Computed values

- Na3BN2 (P42/mnm): r2SCAN meta-GGA calculated band gap 1.92 eV
- Ti-Ta-Ni compound TiTaNi6 (#187): r2SCAN meta-GGA magnetic moment 0.00 μB/atom
- magnesium manganese hydride Mg2MnH7 (#111): r2SCAN meta-GGA calculated band gap 1.90 eV
- Na2Mn2MoN4 (I-42m): r2SCAN meta-GGA largest atomic moment 3.70 μB, magnetisation 0.00 T, lead of parallel spins over the best other order -252 meV per magnetic atom
- LaCo12B6 (R-3m): r2SCAN meta-GGA largest atomic moment 1.35 μB, magnetisation 0.59 T, size of the spin polarisation at Fermi level 26 % [measured: ordered moment = 0.55 μB (for Co, 2 K, 18g site, conical structure, neutron diffraction), saturation moment per atom = 0.285 μB (5 K, at 5 T)]
- NaCrTcO4 (P1): r²SCAN+U calculated least direct gap 1.81 eV
- monoclinic Cu2SiS3: HSE06, on the structure from r²SCAN+rVV10 electronic permittivity in HSE06 6.73
- matlockite-type BaBrF (#129): r²SCAN+U, at the ground state's structure estimated depth of Eu²⁺'s 5d level below the conduction band 0.17 eV
- MnO (Pbca): PBE+U volume 14.6 Å³/atom [measured: MnO (Fm-3m): volume = 10.96 Å³/atom (diffraction)]
- M'-type LuTaO4: an optimally tuned hybrid (PBE-based) tuned share of exact exchange at short range 25.8 %, spread of the Wannier function that it's tuned on 1.10 Å²
- CdAl2HfS6 (P-3m1): r²SCAN+rVV10 volume 21.7 Å³/atom
- Cr2NbO6 (P42/mnm): r²SCAN+U density 5.21 g/cm³, states at Fermi level 0.212 per eV per atom